At the DFT-HSE06 level, Ge substituting for O (next to 1 Sn and 2 Ti) in Sn2TiO4 (P42/mbc) (1 in 16) shows a theoretical maximum gap around the Fermi energy of 1.123 eV and a theoretical occupied-unoccupied gap of 1.123 eV. Measurements on undoped Sn2TiO4 (P42/mbc) find a band gap of 1.5 eV (powder, surface photovoltage spectroscopy).